BEEF-vdW gives Mg4CuPdGe2 [No. 187] (uniaxially strained by -1% along [1-100]) a volume of 18.5 Å³ per atom. PET-OMat-S (machine-learned potential) gives RuNi2Pt2Pd [No. 123] (-1% (001) biaxial strain) a volume of 13.6 Å³ per atom. In the lab, ZrB2 (P6/mmm) shows a volume of 10.18 Å³/atom (diffraction). LDA predicts that AlB2-type ZrB2 has a volume of 9.8 Å³ per atom. In the lab, C14H14N4O6 (P-1) at ambient pressure shows a volume of 9.08 Å³/atom (100 K, diffraction). HSE06+D3(BJ) predicts that C14H14N4O6 [No. 2] (P = 4.5 GPa) has a volume of 7.6 Å³ per atom. GGA-PBEsol gives ordered Sn0.3Ge0.4Si0.3 [No. 44] (-0.75% (001) biaxial strain) a volume of 25.0 Å³ per atom. EAM (force field) predicts that WAg [Pm-3m] has a volume of 16.5 Å³ per atom. GGA-PBEsol predicts that PbCdF4 [No. 123] (P = 15 GPa) has a volume of 13.1 Å³ per atom. Experimentally, unstrained Li6UO6 (R-3m) has a volume of 11.35 Å³/atom (diffraction). PBEsol+U+SOC gives Li6UO6 [R-3m] (+1% biaxial strain in the (0001) plane) a volume of 11.6 Å³ per atom. In the lab, C9H6FeO8 (P-1) at ambient pressure shows a volume of 11.81 Å³/atom (100 K, diffraction). HSE06+D3(BJ) gives C9H6FeO8 [No. 2] (P = 1 GPa) a volume of 10.9 Å³ per atom. GGA-PBEsol predicts that RbYbSe2 [R-3m] has a volume of 28.7 Å³ per atom. GGA-PBEsol predicts that In5NAs4 [No. 139] has a volume of 20.8 Å³ per atom. GGA-PBEsol gives Ir7Sn [No. 225] a volume of 14.6 Å³ per atom.